Calculated properties

ZrS2, sheet, two layers, parallel, S over a deeper S / rev-vdW-DF2 / E_vac − E_CBM: 5.55 eV
W2HfTiO8 (space group Pmmm), 1 + 1 superlattice / DFT-PBE / D_calc: 8.541 g/cc / mean NN distance: 2.014 angstrom / a-axis lattice constant: 2.970 angstrom / b: 6.772 angstrom / unit-cell parameter c: 6.981 angstrom / mean nearest-neighbour (NN) distance of titanium for a coordination number of 6: 2.048 angstrom
Bi2FeRuO6 (space group R3), 1 + 1 superlattice / PBE+U / density of electronic states g(E) within roughly 0.4 eV on either side of the Fermi level: 0.368 states/eV per atom / spin polarisation of the electronic states near the Fermi level: -59.15 % / largest on-site spin moment: 4.084 Bohr magnetons
InS, sheet / DFT-HSE06 / calculated smallest direct gap: 2.833 eV
HfZrC2 (space group C2/m) / WC / atomic volume: 12.6 Å^3/atom
NbWSe4 (space group P-6m2) / DFT-r2SCAN (remark: doubtful: it includes the strain energy of another functional's geometry) / formation energy: -0.74 eV atom⁻¹
Ta2AsP (space group Imm2) / DFT-PBEsol / formation energy: -0.80 eV atom⁻¹
PtPdTe2Se2 (space group Pm) / DFT-r2SCAN / calculated band gap Eg: 0.00 eV
SnS2, sheet, two layers, parallel, S over a deeper S / PBE+D3(BJ) / interlayer binding energy of the bilayer: 0.308 J/m2
Sc2SeTe2, sheet, two layers, parallel, Te over Te / PBE+D3(BJ) (remark: doubtful) / E_vac − E_CBM: 4.90 eV
NaAsSe2 (space group Cm) / HSE06@PBE / calculated band gap Eg: 1.02 eV; vs expt.: NaAsSe2 (gamma, monoclinic Pc): band gap 1.87 eV (powder, 300 K, diffuse reflectance)
MoSTe, sheet / r²SCAN+rVV10 / formation energy: -0.54 eV atom⁻¹